Simulation summary

Formula; Space group; Case; Theory; Result; experimental value
PdNbSbO5; Pm; -; HSE06; calculated electronic band gap 2.16 eV; -
LiTi2S4; C2/m; -; PBEsol; "ξ0 (clean limit) 1599 nm; twice the first moment of the Eliashberg function α²F(ω) 244 meV²; intrinsic London penetration depth 73 nm; ω_log 20.1 meV"; -
NiPtCuGa; P4/nmm; -; r2SCAN; volume per atom 12.6 Å³ per atom; -
W3Be2B2; Immm; -; PBEsol with the coupling to phonons; γ 6.51 mJ/(mol K²); -
TlCu2S2; I4/mmm; -; r2SCAN; "smallest principal plasma frequency ħω_p 1.83 eV; solar absorptance of a flat surface 65 %; visible light transmittance of a film 200 nm thick 3 %"; -
Ba2InNbO6; Fm-3m; temperature: 300; Boltzmann equation in r²SCAN; "average lattice thermal conductivity at 300 K (r2SCAN) 5.57 W/(m·K); minimum principal component of κph(300 K) from the BTE at the r²SCAN level 5.57 W/(m·K); max/min LTC anisotropy at 300 K (DFT-r2SCAN + BTE) 1.00; off-diagonal fraction κOD/κL at 300 K (BTE, r2SCAN) 7 %"; -
Li2ThP2; P-3m1; -; HSE06+D3; "clamped-ion dielectric permittivity ε(∞) 9.38; lowest zone-center optical phonon frequency 170 cm⁻¹; highest zone-centre phonon wavenumber with the longitudinal-optical (LO) correction 474 cm⁻¹"; -
Li3Y4Ir2I6; Pm; -; r²SCAN+rVV10; volume per atom 29.3 Å³ per atom; -
sodium molybdate; Fddd; element: Na; PBEsol, harmonic; "lowest Γ-point optical phonon frequency (PBEsol, negative if imaginary) 22 cm⁻¹; GGA-PBEsol frequency of the top Gamma-point phonon excluding the LO shift 902 cm⁻¹; min ωph(q) over cell-doubling q (PBEsol, < 0 if imaginary) 30 cm⁻¹; PBEsol frequency of the most unstable phonon mode (negative, or 0 if no mode is unstable) 0 cm⁻¹; maximum lattice vibrational frequency at the PBEsol level 906 cm⁻¹; PBEsol mean phonon frequency ⟨ω⟩ 317 cm⁻¹"; Na2MoO4 (cubic spinel, Fd-3m): highest zone-centre phonon = 888 cm⁻¹ (powder, 300 K, Raman spectroscopy)
NaAlGeO4; I-4; -; r2SCAN; "maximum electromechanical coupling coefficient k_t² 5.7 %; piezoelectric charge coefficient d33 along the direction of its maximum 8.6 pC/N; e33,max 0.55 C m⁻²; max. clamped-film piezoelectric constant e31,f 0.82 C m⁻²; maximum longitudinal piezoelectric voltage coefficient 148.7 mV m/N; largest ratio of the squared effective piezoelectric coefficient e31,f to the absolute permittivity 10.7 GPa"; -
Li2BiInTe4; I-42m; -; r²SCAN+rVV10; enthalpy of formation -0.55 eV/atom; -
NaTiO(PO4); P21/c; -; r²SCAN+rVV10; volume per atom 11.1 Å³ per atom; -
Ba2Sr4N3H3; Cm; -; r²SCAN+rVV10; enthalpy of formation -0.77 eV/atom; -
Cu2ICl; I-42d; -; r²SCAN+rVV10; "electron density-of-states effective mass 0.22 m_0; minimum directional electron effective mass 0.23 m_0; electron effective mass in the heaviest direction 0.23 m_0; vertical energy gap from the conduction band edge to the next band up 1.87 eV; density of states effective mass of holes mdh 3.31 m_0; mh* along the lightest direction 1.40 m_0"; -
B2CN2; Cm; -; r²SCAN+rVV10; volume per atom 8.9 Å³ per atom; -
RaBaSn2O6; Fm-3m; -; r2SCAN; CBM effective mass 0.18 m_0; -